First-principles data

GeBi2Te4 [No. 119]; DFT-PBEsol (remark: without LO-TO splitting); top optical phonon 110 cm⁻¹ [lab value: GeBi2Te4 (R-3m): highest zone-centre phonon = 152 cm⁻¹ (single crystal, 300 K, Raman scattering)]
baddeleyite-type TaNO, +2.25% shear strain between [001] and [010]; PET-OMat-S (machine-learned potential); energy relative to the unstrained cell 1.850 meV/atom; shear stress 2.375 GPa
V2La2B3 [No. 12]; DFT-r2SCAN; density 5.311 g/cm³; mean distance to the nearest neighbour 2.249 Å; lattice constant a 11.21 Å; lattice constant b 4.014 Å; lattice constant c 5.953 Å; β of the conventional cell 105.9 °
ordered MgSe0.5S0.5 [No. 115], -3% uniaxial strain along [100], other dimensions held; mBEEF; mean electron mass 0.32 electron masses
K5AgO2Te [P4/mmm]; DFT-PBEsol; calculated band gap 1.6 eV
HgK2SiSSe3 [No. 8]; r2SCANh; calculated band gap 1.5 eV
CdSbSe2Cl [No. 12]; DFT-PBEsol; volume 26 Å³ per atom
BiNiPbF [No. 129], +1.5% uniaxial strain along [001]; DFT-r2SCAN (remark: doubtful: the k-mesh, or the interpolation on it, may be too coarse); density of states within about 0.2 eV of the Fermi level 0.580 states/eV per atom
CO2-III [Cmce], at 6 GPa; BEEF-vdW; hole mass (harmonic mean over directions) 2.483 m_e
AlPdTi [No. 194]; PET-OMat-S (machine-learned potential) (remark: without LO-TO splitting); top optical phonon 307 cm⁻¹
C10H12N2 [No. 14], at 0.5 GPa; r2SCAN+rVV10; calculated smallest direct gap 4.152 eV
PdCuMg4Ge2 [No. 187], +2% uniaxial strain along [1-100]; DFT (LDA); density of states within about 0.2 eV of the Fermi level 0.357 states/eV per atom
GaNiZr4 [No. 124], at 9 GPa; DFT-r2SCAN; density of states within about 0.4 eV of the Fermi level 1.067 states/eV per atom
TiCu2Tl2Se4 [No. 12]; SevenNet-0 (machine-learned potential); volume 23 Å³ per atom
InTiF6 [No. 166]; DFT-r2SCAN (remark: doubtful: the cell is unstable against strain in DFT); elastic constant C11 40.12 GPa; elastic constant C12 148.4 GPa; elastic constant C13 49.20 GPa; elastic constant C33 111.1 GPa; elastic constant C44 0.83 GPa
Ta2WS4Se2 [No. 187], -3% biaxial strain in the (0001) plane; rev-vdW-DF2; calculated band gap 0.0 eV